Calculated properties

Compound & Symmetry & System & Functional & Remark & Result & experimental value \\
\hline
Ga4AlAsP4 & Imm2 & +4.5% shear strain between [100] and [010] & SCAN+rVV10 & - & theoretical smallest direct gap 1.574 eV & - \\
In$_{4}$SiS$_{3}$ & Cmmm, No. 65 & - & HISS+SOC & doubtful: it includes the strain energy of another functional's geometry & energy relative to the ordered I4/mmm structure 39.13 meV per atom & - \\
InAl$_{2}$Ru$_{5}$ & Cmmm, No. 65 & - & PET-OMat-S (machine-learned potential) & - & arithmetic mean of the Voigt and Reuss shear moduli 81.65 GPa; modulus of elasticity (Hill average) 215.9 GPa; Hill-averaged Poisson ratio 0.322; aggregate compressional wave velocity V$_{P}$ 5.715 km s⁻¹; transverse sound velocity v$_{t}$ of the polycrystalline aggregate 2.927 km s⁻¹; θ$_{D}$ from the mean sound velocity 398.6 K & - \\
BiHgBaNa & F$\bar{4}$3m, No. 216 & +1.5% biaxial strain in the (111) plane & DFT-HSE06 & - & cell length a 8.201 Å; D$_{calc}$ 6.866 g cm⁻³; mean distance to the closest neighbouring atom 3.459 Å; shortest Ba–neighbor distance in the first coordination shell 3.527 Å; longest center-to-vertex distance in the Ba coordination polyhedron 3.560 Å; (111) out-of-plane strain -1.268 % & - \\
CuCoY$_{4}$S$_{2}$ & Amm2, No. 38 & - & DFT-HSE06 & - & theoretical band gap 0.0 eV & - \\
AuRuTaMg & F$\bar{4}$3m, No. 216 & - & DFT-r2SCAN & - & E$_{form}$ -0.2 eV atom⁻¹ & - \\
Au$_{3}$CuNi$_{8}$ & P$\bar{6}$m2, No. 187 & - & PET-OMat-S (machine-learned potential) & - & E$_{form}$ 0.2 eV atom⁻¹ & - \\
InVNbC & P$\bar{3}$m1, No. 164 & - & DFT-HSE06 & - & C$_{33}$ 289.8 GPa; C$_{44}$ 114.5 GPa; Hill-averaged Poisson ratio 0.226; aggregate compressional wave velocity V$_{P}$ 6.321 km s⁻¹; transverse sound velocity v$_{t}$ of the polycrystalline aggregate 3.762 km s⁻¹; θ$_{D}$ from the mean sound velocity 509.0 K & - \\
CaIrO3-type magnesium metagermanate & - & -0.5% biaxial strain in the (001) plane & optB88-vdW & - & reciprocal of the direction-averaged inverse hole effective mass 1.716 m_e & - \\
WVB$_{4}$ & Pmmm, No. 47 & -2% uniaxial strain along [100] & DFT-HSE06 & - & average DOS within approximately ±0.2 eV of the Fermi level 0.307 states/eV per atom; strain-induced change in total energy 6.654 meV per atom; tension-positive uniaxial stress -12.92 GPa & - \\
NbTiS2Se2 & R3m & at 3 GPa & rev-vdW-DF2 & - & volume per atom 19 Å^3/atom & - \\
titanium diselenide & P6$_{3}$/mmc, No. 194 & - & DFT (LDA) & - & E$_{form}$ -1.0 eV atom⁻¹ & - \\
Ga$_{2}$InAu$_{2}$ & P6$_{3}$/mmc, No. 194 & +3% uniaxial strain along [0001] & DFT-PBEsol & doubtful & strain-induced change in total energy 6.574 meV per atom & - \\
Pb$_{2}$STe & R3m, No. 160 & R3m order with 38% unlike pairs & PET-OMAD-S (machine-learned potential) & - & E$_{form}$ -0.4 eV atom⁻¹ & - \\
α-cristobalite germanium dioxide & P4$_{1}$2$_{1}$2, No. 92 & +2.4% biaxial strain in the (100) plane & DFT-PBEsol & - & volume per atom 15 Å^3/atom & unstrained GeO2 (P42/mnm): volume = 9.20 Å³/atom (diffraction) \\
manganese monosilicide & P2$_{1}$3, No. 198 & on the lattice of WSi & revTPSS & - & magnetic moment 1.1 μ_B/atom & unstrained MnSi (B20, P213): saturation moment per atom = 0.2 μB (spontaneous moment per Mn; helimagnetic in zero field) \\
MgHg2ZnTe4 & I-4 & - & vdW-DF-C09 & - & B$_{0}$ 49 GPa & - \\
CdI2-type vanadium ditelluride & - & -1.5% biaxial strain in the (0001) plane & rev-vdW-DF2 & - & magnetic moment 0.2 μ_B/atom & - \\
Au$_{2}$Nb & P6/mmm, No. 191 & -4.5% biaxial strain in the (11-20) plane & rev-vdW-DF2 & doubtful & ⟨v$_{F}$⟩ 5.411 10⁵ m/s & - \\
Cu$_{2}$Pt$_{3}$Mo & P4/mmm, No. 123 & -1% biaxial strain in the (001) plane & DFT-PBEsol & - & volume per atom 14 Å^3/atom & - \\
HfBi$_{2}$BaO$_{6}$ & R3, No. 146 & - & DFT-r2SCAN & doubtful & reciprocal of the direction-averaged inverse hole effective mass 2.088 m_e & - \\
calcium metatantalate & P4/mmm, No. 123 & - & DFT-PBEsol & - & volume per atom 13 Å^3/atom & CaTa2O6 (Pnma): volume = 12.41 Å³/atom (diffraction) \\
nickel dioxide & I4$_{1}$/amd, No. 141 & - & DFT-r2SCAN & - & average DOS within approximately ±0.2 eV of the Fermi level 0.518 states/eV per atom & - \\
CdBa$_{2}$S$_{3}$ & Pnma, No. 62 & - & DFT-HSE06 & - & theoretical band gap 3.1 eV & - \\
PdScNS & P4/mmm, No. 123 & - & DFT-r2SCAN & - & D$_{calc}$ 5.774 g cm⁻³; mean distance to the closest neighbouring atom 2.361 Å; cell length a 3.339 Å; length of lattice vector c 5.092 Å; mean Pd-site bond distance (CN = 6) 2.423 Å & - \\
GaNi$_{5}$Se$_{2}$ & I4/mmm, No. 139 & -3% biaxial strain in the (001) plane & TASK & - & average DOS within approximately ±0.2 eV of the Fermi level 0.453 states/eV per atom & - \\
PtTiSi & P$\bar{6}$2m, No. 189 & - & PET-OMat-S (machine-learned potential) & - & E$_{form}$ -0.9 eV atom⁻¹ & - \\
SnZn$_{7}$Ba$_{2}$ & P$\bar{4}$m2, No. 115 & on the lattice of Ba2Zn7Al & DFT-PBEsol & - & average DOS within approximately ±0.2 eV of the Fermi level 0.684 states/eV per atom & - \\
Cd5Hg3S8 & P3m1 & P3m1 order with 12% unlike pairs & TPSSh & - & onset energy of strong light absorption (abs. coeff. 10/μm) 2.719 eV; spectral reflectance at 589 nm 19.98 %; RI at 589 nm 2.585; optical constant k at λ = 589 nm 0.265; RI at 193 nm 2.277; optical constant k at λ = 193 nm 1.120 & - \\
SnFe$_{3}$ & P6$_{3}$/mmc, No. 194 & +0.5% uniaxial strain along [1-100] & DFT-r2SCAN & - & magnetic moment 1.9 μ_B/atom & SnFe3 (P63/mmc): net moment = 1.7 μB/atom (at 2 K, by SQUID magnetometry, on a single crystal) \\
MoNbC$_{2}$ & P$\bar{6}$2m, No. 189 & - & r2SCAN+D3(BJ)-ATM & - & E$_{form}$ -0.2 eV atom⁻¹ & - \\
PbAu$_{2}$ & Fm$\bar{3}$m, No. 225 & - & DFT-HSE06 & - & average DOS within approximately ±0.2 eV of the Fermi level 0.339 states/eV per atom; ⟨v$_{F}$⟩ 11.90 10⁵ m/s & - \\